Simulation summary

Compound  Symmetry  System  measured  Theory  Remark  Result
MnCo<sub>5</sub>Ga<sub>2</sub>  I4/mmm, no. 139  -  -  MACE-MPA-0 (machine-learned potential)  -  formation energy per atom -0.12 eV atom⁻¹
V<sub>4</sub>W  R-3m, no. 166  at 3 gigapascals  -  r2SCAN  -  density of electronic states g(E) within roughly 0.2 eV on either side of the Fermi level 1.359 states/eV per atom
MgHgZn3S5  Imm2  -  -  v2-sregTM  -  hole conductivity effective mass (directional harmonic mean) 0.494 m₀
Fe<sub>2</sub>Ru<sub>9</sub>Zn  P4/mmm, no. 123  -  -  rMS-RPBEl  -  magnetic moment 0.17 Bohr magnetons per atom
HfPd2Se6  C2/m  -  -  HSE06  -  calculated band-gap energy 0.30 eV
Ru<sub>3</sub>Ni<sub>3</sub>Ge<sub>2</sub>Si<sub>2</sub>  Cm, no. 8  at the lattice parameters of Co<sub>3</sub>Ni<sub>3</sub>Ge<sub>2</sub>Si<sub>2</sub>  -  HSE06  -  density of electronic states g(E) within roughly 0.2 eV on either side of the Fermi level 0.385 states/eV per atom
Cr<sub>5</sub>Ni<sub>3</sub>  Cmmm, no. 65  -  -  r2SCAN  -  density of electronic states g(E) within roughly 0.2 eV on either side of the Fermi level 0.948 states/eV per atom; polycrystalline shear modulus in the Voigt-Reuss-Hill approximation 82.08 GPa; modulus of elasticity (Hill average) 223.1 GPa; Poisson's ratio (Voigt–Reuss–Hill average) 0.359; longitudinal acoustic velocity (polycrystalline average) 6.711 km s⁻¹; aggregate shear-wave velocity V<sub>S</sub> 3.150 km s⁻¹
C<sub>8</sub>H<sub>12</sub>Cl<sub>4</sub>N<sub>4</sub>O<sub>2</sub>V<sub>2</sub>  P-1, no. 2  at 0.5 gigapascals  C8H12Cl4N4O2V2 (P-1) at ambient pressure: volume = 13.76 Å³/atom (120 K, diffraction)  r²SCAN+D3(BJ)  -  atomic volume 12.3 A^3/atom
Sr3Al3Si2SbO14  P321  +1.5% biaxial strain in the (0001) plane  -  HSE06  -  lattice parameter along the a axis 8.350 Å; length of lattice vector c 4.963 Å; density 4.132 g cm⁻³; average nearest-neighbour interatomic distance 1.813 Å; smallest first-neighbour distance of antimony 1.978 Å; largest Sb–ligand distance in the first coordination shell 1.978 Å
vacancy-ordered double perovskite Rb2PtCl6  Fm-3m  +0.5% biaxial strain in the (001) plane  -  PBEsol  without LO-TO splitting  maximum zone-center phonon frequency (no LO-TO splitting) 338 cm^-1
Sc<sub>6</sub>RuSe<sub>2</sub>  P-62m, no. 189  -  -  HSE06  -  density of electronic states g(E) within roughly 0.2 eV on either side of the Fermi level 0.558 states/eV per atom
Co2NiCu2  C2/m  -2% uniaxial strain along [010]  -  EAM (force field)  -  atomic volume 11.2 A^3/atom